{"compound": "monoclinic NbTaY2O8", "space_group": "No. 3", "system": "at p = 8 GPa", "method": "MACE-MPA-0+D3(BJ) (machine-learned potential)", "volume [Å³/atom]": 11.9}
{"compound": "trigonal silicon carbide", "space_group": "No. 156", "system": "at p = 2 GPa", "method": "GFN1-xTB (tight binding)", "remark": "doubtful: it relaxed to a cell whose proportions differ from the given one's by over 8%", "volume [Å³/atom]": 11.6, "experiment": "SiC (24-layer polytype, R3m) at ambient pressure: volume = 10.37 Å³/atom (diffraction)"}